DFT (r2SCAN) predicts that tetragonal RaBa$_{12}$O$_{6}$(O$_{2}$)$_{7}$ (I4/mmm) has a formation energy per atom of -2.31 eV per atom.
r2SCAN+rVV10 predicts that orthorhombic Ta$_{3}$N$_{5}$ (Cmcm) has a formation energy per atom of -1.32 eV per atom. In experiments on it, the formation enthalpy is -849.8 kJ/mol (powder, high-temperature oxide melt drop solution calorimetry).
r2SCAN+rVV10 predicts that Na2Sn3GeAs4 (R3m) has a formation energy per atom of -0.28 eV per atom.
DFT (r2SCAN) gives MgGaAl2 (P4/mmm) a formation energy per atom of -0.01 eV per atom.